DFT results

[r2SCAN+U] K2Ni(NO3)4 (space group Cc, #9): magnetic moment = 0.11 μB per atom
[DFT (r2SCAN)] Fe2PtGa (space group F-43m, #216): magnetic moment = 1.39 μB per atom
[DFT (r2SCAN)] CoGa4 (space group Im-3m): magnetic moment = 0.21 μB per atom
[r2SCAN+U] BiSnMoO6 (space group P4_2nm, #102): magnetic moment = 0.11 μB per atom
[DFT (r2SCAN)] MnPt5P (space group P4/mmm): magnetic moment = 0.67 μB per atom; vs observed: saturation moment per atom 0.6414 μB (layered tetragonal, single crystal, in a saturating field, 2 K, magnetisation)
[r2SCAN+rVV10] Cs2FeCrS4 (space group Fddd): magnetic moment = 0.00 μB per atom
[DFT (r2SCAN)] LiTlNbF6 (space group P-31c): magnetic moment = 0.11 μB per atom
[DFT (r2SCAN)] FeCoGeSi (space group P2_1, #4): magnetic moment = 0.34 μB per atom
[DFT (r2SCAN)] Ti8GaSi2 (space group C2/m): magnetic moment = 0.00 μB per atom
[DFT (r2SCAN)] Li4(O2)9 (space group P21/c): magnetic moment = 0.32 μB per atom
[r2SCAN+U] Co2OF3 (space group Imma, #74): magnetic moment = 0.17 μB per atom
[DFT (r2SCAN)] SrY2In2 (space group P4/mbm, #127): magnetic moment = 0.24 μB per atom
[r2SCAN+U] KTiF4 (space group Pnma, #62): magnetic moment = 0.00 μB per atom
[r2SCAN+rVV10] Ce4B4I5 (space group C2/m): magnetic moment = 0.00 μB per atom
[DFT (r2SCAN)] W5Si3-type Cr5Si3: magnetic moment = 0.00 μB per atom
[r2SCAN+U+rVV10] Cs2MnCl4F2 (space group I4/mmm, #139): magnetic moment = 0.00 μB per atom
[r2SCAN+U] TlCdMoF7 (space group Cmcm, #63): magnetic moment = 0.20 μB per atom
[DFT (r2SCAN)] Ti3NbCo (space group C2/m, #12): magnetic moment = 0.11 μB per atom
[r2SCAN+U+rVV10] CsCoCrCl6 (space group C2): magnetic moment = 0.00 μB per atom
[r2SCAN+U] Lu2CuGe4O12 (space group P-1): magnetic moment = 0.05 μB per atom
[DFT (r2SCAN)] PuRu2Si2 (space group I4/mmm, #139): magnetic moment = 0.00 μB per atom
[DFT (r2SCAN)] FeCo7 (space group Pmmm, #47): magnetic moment = 1.95 μB per atom
[r2SCAN+U] V7Sb3O24 (space group P1, #1): magnetic moment = 0.06 μB per atom
[r2SCAN+U] Mn5SnO8 (space group P1, #1): magnetic moment = 0.00 μB per atom